At the r2SCAN+rVV10 level, an atomically thin sheet of tungstenite (tungsten(IV) sulfide) (P63/mmc, #194) (2-layer) shows an ionization energy of 5.5 eV. In the lab, WS2 (R3m) shows an ionisation energy of 5.74 eV (film, 1 layer).
According to DFT-LDA, a (110) film of ScSe (about 12 Å thick) has a density of states within about 0.2 eV of the Fermi level of 0.600 states/eV per atom.
According to HSE06@PBE, In incorporated on the Ga sublattice (In_Ga) (site 3 of 5) in AlGa5P6 (P3m1, #156) (1 of 15 replaced) has a calculated widest gap near the Fermi level of 2.169 eV and a calculated gap between filled and empty levels of 2.169 eV.
According to DFT (PBEsol), a neutral Sn vacancy in SnCdSeTe (R3m) (28-atom cell) has a density of states within about 0.4 eV of the Fermi level of 0.263 states/eV per atom.
At the DFT (PBE) level, the (110) surface of ZrPtSi (F-43m) (8.7 Å film) shows a surface energy of 2.0 J/m2.
According to rigid-ion Morse (force field), ordered Ba0.5Sr0.25Ca0.25TiO3 (Imm2, #44) (remark: doubtful) has an elastic Debye temperature of 592.2 K.
According to DFT-LDA, the (100) Al2BiLaO6 surface (I-42m, #121) (10.7 Å thick film) (remark: doubtful: it includes the strain energy of another functional's geometry) has a surface energy of 1.5 J/m2.
According to r2SCAN meta-GGA, the (110) tetragonal silver gallium disulfide surface (8.2 Å thick film) has an electron affinity of 4.1 eV.
At the SevenNet-l3i5 (machine-learned potential) level, Cr2WNbN2 (P4/nmm, #129) shows a formation energy of -0.4 eV/atom.
At the DFT (PBEsol) level, the (11-20) ordered YSc0.5In0.5N2 surface (R-3m, #166) (5.0 Å thick film) shows an ionization energy of 3.4 eV.
At the WC+SOC level, the (010) ordered NbAs0.5P0.5 surface (Imm2, #44) (5.1 Å thick film) shows a density of states within about 0.2 eV of the Fermi level of 0.904 states/eV per atom.
According to PBE+D4, the (110) B2 muriate of potash surface (16.3 Å thick film) has an ionization energy of 5.6 eV. Experiment gives KCl (Fm-3m) an ionisation energy of 8.72 eV (photoelectric threshold).
At the DFT-LDA level, Ga incorporated on the Sn sublattice (Ga_Sn) in SnTiO4 (I-4m2, #119) (1 of 5 replaced) shows a calculated widest gap near the Fermi level of 2.526 eV and a calculated gap between filled and empty levels of 0.000 eV.
At the DFT (PBE) level, B substituting for C in HfZrCN (R3m) (1 in 7) shows a density of states within about 0.4 eV of the Fermi level of 0.242 states/eV per atom.
According to DFT (PBEsol), Si4GeC3 (P1, #1) has a density of 3.444 g/cm³, a mean distance to the nearest neighbour of 1.845 Å, a lattice constant a of 5.073 Å, a lattice constant b of 6.256 Å, a lattice constant c of 11.07 Å and a mean distance from Ge to its 4 nearest neighbours of 2.120 Å.
According to PET-OMat-S+D3(BJ) (machine-learned potential), Ga incorporated on the Sn sublattice (Ga_Sn) (site 1 of 2) in SnGeSiN4 (Pm, #6) (1 of 4 replaced) has a substitution energy of -0.8 eV.
At the DFT (PBEsol) level, a neutral O vacancy (site 4 of 4) in WRu3O8 (Pmmm) (24-atom cell, from the pure elements) (remark: doubtful: the cells may differ in a second way, such as a distortion that only some of them made, so their differences needn't come from the stated change) shows a formation energy of 4.6 eV.
At the HSE06 hybrid DFT level, Zn4CdMgO6 (P1, #1) shows a calculated widest gap near the Fermi level of 2.453 eV and a calculated gap between filled and empty levels of 2.453 eV.
At the DFT-LDA level, a neutral vacancy on the Li sublattice (V_Li) in NaTl-type GaLi (32-atom supercell) shows a density of states within about 0.4 eV of the Fermi level of 0.096 states/eV per atom.
At the r2SCAN meta-GGA level, the (11-20) ordered Sc0.5Ga0.5N surface (P3m1, #156) (6.7 Å thick film) shows an electron affinity of 2.2 eV.
According to DFT (PBEsol), the (11-20) surface of Mg2Zn2S3Se (P3m1) (7.9 Å film) has a surface energy of 0.5 J/m2.
According to rev-vdW-DF2, Sb incorporated on the Te sublattice (Sb_Te) in TiSeTe (P-6m2, #187) (1 of 8 replaced) has a density of states within about 0.4 eV of the Fermi level of 0.735 states/eV per atom.
At the DFT (PBE) level, TiHfPbSrO6 (I-4, #82) (remark: doubtful) shows a mean electron effective mass of 0.88 m_e.
At the PBE+rVV10L level, an atomically thin sheet of GaAl2In3Se6 (remark: doubtful) shows an electron affinity of 3.9 eV.